Task: estimate the PET-OMAD-S (machine-learned potential) result for In3N2As (I-4m2).
Answer: elastic stiffness constant C44 40.34 GPa, Poisson's ratio from the Hill-averaged bulk and shear moduli 0.361, Vickers hardness predicted by an empirical model 4.422 GPa, speed of sound (longitudinal, polycrystalline) 4.556 km/s, transverse acoustic velocity v_T in polycrystalline form 2.127 km/s and Debye characteristic temperature from elastic data 266.6 K

Task: estimate the PBEsol result for ordered Ge0.25Si0.75O2 (P-4) (+3% [100] uniaxial strain).
Answer: average volume per atom 16 Å³ per atom

Task: estimate the HSE06@PBE result for a sheet of GeBiSbTe4 (remark: doubtful).
Answer: CBM depth below vacuum 4.5 eV

Q: What does PBEsol give for ordered In0.75Ga0.25Se (I-42m)?
A: The average volume per atom is 26 Å³ per atom.

Task: estimate the PBEsol result for Zn5Hg2S6Te (R3m) (biaxially strained by +2% in the (0001) plane).
Answer: average volume per atom 23 Å³ per atom

Q: What does PBEsol give for wurtzite magnesium telluride (biaxially strained by +4.5% in the (10-10) plane)?
A: The average volume per atom is 35 Å³ per atom.
In the lab, unstrained MgTe (P63mc) shows a volume of 32.42 Å³/atom (diffraction).

Task: estimate the HSE06 result for MnGeS2 (C2/m) (-0.5% biaxial strain in the (001) plane).
Answer: calculated E_g 1.3 eV

Task: estimate the LDA result for α-zinc phosphide (-1% [110] uniaxial strain).
Answer: calculated E_g 0.2 eV
In experiments on unstrained Zn3P2 (tetragonal, P42/nmc), the band gap is 1.5 eV (direct).

Q: What does PBE give for Au2Sr (P6/mmm) (biaxially strained by -0.5% in the (0001) plane) (remark: without LO-TO splitting)?
A: The highest optical phonon frequency at Γ is 119 cm-1.

Q: What does r2SCAN give for Ru (Fm-3m)?
A: The DOS near E_F (about ±0.2 eV) is 1.038 states/eV per atom, the mean Fermi velocity ⟨v_F⟩ is 7.068 10⁵ m/s, the G_Hill is 190.4 GPa, the Young's modulus (Voigt–Reuss–Hill average) is 479.9 GPa, the elastic stiffness constant C11 is 499.9 GPa and the elastic stiffness constant C12 is 250.6 GPa.
Experiment gives Ru (cph, P63/mmc) a Young's modulus of 417 GPa. Experiment gives Ru (hcp, P63/mmc) a shear modulus of 171 GPa (298 K, approximate).

Task: estimate the LAK result for antiperovskite ZnMn3C (AFM stacking of FM (111) layers) (remark: doubtful: it includes the strain energy of another functional's geometry).
Answer: energy relative to the FM-initialized state 288.0 meV per Mn atom

Q: What does LDA give for Hf2CoRu3Si4 (C222)?
A: The DOS near E_F (about ±0.2 eV) is 0.458 states/eV per atom.

Q: What does PET-OMat-S (machine-learned potential) give for Al2GaN3 (C222) (biaxially strained by +3% in the (100) plane)?
A: The average volume per atom is 11 Å³ per atom.

Task: estimate the MEAM (force field) result for Ni2FeCo (P4mm).
Answer: B_0 192 GPa

Task: estimate the rev-vdW-DF2 result for ReMo2TiTe8 (P-6m2) (at a pressure of 2 GPa).
Answer: a 3.577 Å, unit cell dimension c 26.89 Å, crystal density 8.063 g/cm^3, average nearest-neighbour interatomic distance 2.730 Å, shortest center-to-vertex distance in the Mo coordination polyhedron 2.733 Å and longest Mo bond length in the first coordination shell 2.743 Å

Q: What does PBEsol give for In4NSb3 (P-4m2)?
A: The formation energy is 0.2 eV per atom.

Task: estimate the r2SCAN result for Li2N2S3O3 (C2) (+1% [100] uniaxial strain).
Answer: calculated E_g 0.9 eV

Task: estimate the PET-OMAD-S (machine-learned potential) result for In6P2AsSb3 (Pmm2).
Answer: B_0 49 GPa

Q: What does PET-OMat-S (machine-learned potential) give for SnGe2SiS5 (Cm)?
A: The formation energy is -0.3 eV per atom.

Q: What does r2SCAN give for PdFe (Pm-3m) (on the lattice of CoFe)?
A: The DOS near E_F (about ±0.2 eV) is 0.955 states/eV per atom, the mean Fermi velocity ⟨v_F⟩ is 3.933 10⁵ m/s, the near-E_F spin polarization is -80.93 % and the max. atomic spin moment m_s is 3.037 μB.
In experiments on unstrained PdFe (P4/mmm), the ordered moment is 2.9 μB (for Fe, neutron diffraction).

Task: estimate the RPBE result for ZrNbN2 (P4/mmm).
Answer: DOS near E_F (about ±0.2 eV) 0.454 states/eV per atom and mean Fermi velocity ⟨v_F⟩ 8.314 10⁵ m/s

Q: What does PET-OMat-S (machine-learned potential) give for CuCoW4 (R-3m)?
A: The elastic stiffness constant C11 is 264.0 GPa, the elastic stiffness constant C12 is 208.4 GPa, the elastic stiffness constant C13 is 210.8 GPa, the elastic stiffness constant C33 is 207.0 GPa and the elastic stiffness constant C44 is -10.48 GPa.

Task: estimate the PBEsol result for InTlP2 (R3m).
Answer: lowest zone-center optical phonon frequency (negative if imaginary) 43.16 cm-1

Task: estimate the LDA result for SnCdS2 (R3m) (-1.5% [1-100] uniaxial strain).
Answer: calculated lowest direct bandgap 0.649 eV